Computed values

## Re3Ir (I4/mmm), neutral Re vacancy (site 2 of 2), 32-atom cell
r2SCAN meta-GGA results
mean outward shift of the defect site's first shell of neighbours: -0.033 Å
largest shift of a host atom: 0.062 Å

## ZrNCl (R-3m), sheet, 2 layers
HSE06 hybrid DFT results
computed smallest direct gap: 3.214 eV
lab value: bulk ZrNCl (R-3m): smallest direct gap 3.4 eV (at an unstated temperature, by optical absorption)

## CuGaAsCl(010) surface (Cc, monoclinic), 7.9 Å thick
DFT (PBE) results
surface energy: 0.17 J/m²

## InGa$_3$O$_6$ (R3, rhombohedral), point defect Ge$_\text{Ga}$ (site 3 of 3), on 1 of 12 sublattice sites
DFT-LDA results
remark: doubtful: it includes the strain energy of another functional's geometry
substitution energy: 1.93 eV

## orthorhombic tungsten telluride, 2D form, 2-layer
DFT (PBEsol) results
work function: 4.54 eV
lab value: WTe2 (Pmn21): work function 4.9 eV ((001) face, laser ARPES)

## monoclinic GaAlO3 (C2/m), (110) surface, 11.6 Å film
DFT-LDA results
remark: doubtful: it includes the strain energy of another functional's geometry
surface energy: 2.34 J/m²

## monteponite (cadmium(II) oxide), (110) slab, 11.8 Å thick
r2SCAN meta-GGA results
remark: doubtful: it includes the strain energy of another functional's geometry
surface energy: 1.49 J/m²
lab value: CdO (Fm-3m): mean surface energy 0.5 J/m² (rough surface enthalpy from heat of dissolution of powder, heat of solution calorimetry)

## B2 PdCu (Pm-3m), neutral Cu vacancy, 32-atom cell
r2SCAN meta-GGA results
remark: doubtful
density of states within about 0.4 eV of the Fermi level: 0.658 states/eV per atom

## cubic zinc(II) sulfide, neutral point defect V$_\text{Zn}$, supercell size: 32 atoms
DFT-LDA results
remark: doubtful: the moment doesn't fit the electron count, so bands are partly filled on this k-mesh
net spin moment of the cell: 0.834 μB
largest spin moment on one atom: 0.129 μB

## CaMnSi (P4/nmm, tetragonal), neutral point defect V$_\text{Ca}$, supercell size: 24 atoms
DFT (PBEsol) results
density of states within about 0.4 eV of the Fermi level: 0.779 states/eV per atom
spin polarisation near the Fermi level: -21.35 %
net spin moment of the cell: 14.79 μB
largest spin moment on one atom: 2.013 μB

## Ge3Sb2Se2STe3 (Cm)
SCAN results
remark: doubtful: it includes the strain energy of another functional's geometry
formation energy: -0.07 eV per atom

## Sc3In2N5 (R-3m), neutral Sc vacancy (site 1 of 2), 30-atom cell
DFT (PBEsol) results
remark: doubtful: the moment doesn't fit the electron count, so bands are partly filled on this k-mesh
computed widest gap near the Fermi level: 1.718 eV
computed gap between filled and empty levels: 0.000 eV

## NaBiZr$_2$O$_6$ (C2/m, monoclinic)
DFT (PBE) results
hole mass (harmonic mean over directions): 1.829 m_e
shear modulus (Hill average): 30.65 GPa
Young's modulus (Hill average): 75.52 GPa
highest zone-centre vibration of the computed cell: 742.5 cm⁻¹
Poisson's ratio (Hill average): 0.232
longitudinal speed of sound in a polycrystal: 4.226 km/s

## In$_3$Al$_2$GaSe$_6$, 2D form
revPBE+D3(BJ) results
remark: doubtful
ionization potential: 5.97 eV

## NaHg$_2$(10$\bar{1}$0) surface (P6/mmm, hexagonal), 4.5 Å thick
DFT-LDA results
remark: doubtful: it includes the strain energy of another functional's geometry
surface energy: 0.61 J/m²

## Cu$_2$NiSn (Cmcm, orthorhombic)
BLYP results
computed band gap: 0.00 eV

## Cd$_5$S$_3$SeTe (R3m, rhombohedral)
DFT (PBE) results
remark: doubtful: it includes the strain energy of another functional's geometry
formation energy: -0.57 eV per atom

## TiMo3Al3 (R3), Zr substituting for Ti, 1 in 5
optB88-vdW results
remark: doubtful: it includes the strain energy of another functional's geometry
substitution energy: 0.51 eV

## molybdenum ditelluride (MoTe$_2$), 2D form
LAK results
ionization potential: 4.84 eV

## PtNiGeSi (P2$_1$, monoclinic)
PET-OMat-S (machine-learned potential) results
volume: 14.4 Å³ per atom

## ScBiFe$_2$O$_6$ (R3, rhombohedral), neutral point defect V$_\text{Bi}$, supercell size: 40 atoms
DFT (PBE) results
net spin moment of the cell: 2.993 μB
largest spin moment on one atom: 3.724 μB

## CaSb2, (010) film, about 9 Å thick, with La for the outermost Ca
DFT (PBEsol) results
remark: doubtful
density of states within about 0.2 eV of the Fermi level: 0.439 states/eV per atom

## AgCuAl$_3$(11$\bar{2}$0) surface (P3m1, trigonal), 6.3 Å thick
PBE+D3(BJ) results
surface energy: 1.25 J/m²

## Li3As (Fm-3m), (110) surface, 10.8 Å film
DFT (PBE) results
surface energy: 0.66 J/m²

## Ge5S2Te3 (Cm), (010) surface, 8.0 Å film
DFT (PBEsol) results
ionization potential: 4.81 eV

## Au$_2$InGa$_2$ (P6$_3$/mmc, hexagonal)
DFT-LDA results
remark: doubtful: it includes the strain energy of another functional's geometry
formation energy: -0.21 eV per atom

## NaLiY2O4 (P21), neutral Li-on-Na antisite, 32-atom cell
DFT (PBEsol) results
mean outward shift of the defect site's first shell of neighbours: -0.093 Å
largest shift of a host atom: 0.104 Å

## HfTiSi$_4$(110) surface (F222, orthorhombic), 4.3 Å thick
DFT (PBE) results
work function: 3.61 eV

## lithium tungsten oxide (Li$_2$WO$_4$) (Fd$\bar{3}$m, cubic), neutral point defect V$_\text{O}$, supercell size: 28 atoms
DFT (PBEsol) results
largest shift of a host atom: 0.566 Å

## β-Ga2Se3 (Cc)
DFT (PBE) results
computed widest gap near the Fermi level: 1.019 eV
computed gap between filled and empty levels: 1.019 eV
lab value: band gap 2.04 eV (β, 77 K, indirect, electroabsorption)

## copper diselenite (CuSe$_2$O$_5$) (P$\bar{1}$, triclinic), point defect Fe$_\text{Cu}$, on 1 of 4 sublattice sites
rev-vdW-DF2 results
remark: doubtful: the moment doesn't fit the electron count, so bands are partly filled on this k-mesh
net spin moment of the cell: 3.875 μB
largest spin moment on one atom: 3.780 μB

## NiCoIrSi$_6$ (Imm2, orthorhombic)
DFT (PBE) results
remark: doubtful: it includes the strain energy of another functional's geometry
energy of mixing from NiCo2Si6 and NiIr2Si6 in the Immm structure: 5.823 meV/atom